Simulation summary

Compound; Space group; Method; Static dielectric constant ε_0; measured
Zn8TeSe7; F-43m; r²SCAN; 9.7; -
LiBa2ReN4; P21/m, monoclinic; r²SCAN; 13.5; -
SrCaSn2O6; Pmc21, orthorhombic; r²SCAN; 16.0; -
NaLaSe2; R-3m, rhombohedral; r2SCAN and r2SCAN+rVV10; 13.4; -
lithium oxalate; P21/c, monoclinic; r²SCAN; 8.8; -
Ba4MnTaO8; Cmmm, orthorhombic; r2SCAN+U and HSE06; 20.0; -
Hg3AsS4Br; P63mc; r²SCAN; 15.8; -
AgGa(SO4)2; C2/m; r²SCAN; 8.0; -
SrAg2TiS4; I222; r²SCAN; 16.9; -
rock salt cadmium sulphide; Fm-3m, cubic; r²SCAN; 29.0; CdS (P63mc): static permittivity 9.4 (low frequency)
Cu2ZnGeTeS3; Cm, monoclinic; r²SCAN; 12.2; -
8H-silicon carbide; P63mc, hexagonal; r²SCAN; 9.9; SiC (hexagonal (α), P63mc): static permittivity 10
Zn4B6O13; I-43m, cubic; r²SCAN; 7.3; static permittivity 7.24 (on a single crystal)
strontium hexahydroxozincate; P21/c, monoclinic; r²SCAN; 25.1; -
stannous sulfate; P-1, triclinic; r2SCAN and r2SCAN+rVV10; 21.4; -
Zn2Sn2AsP3; C2; r²SCAN; 13.4; -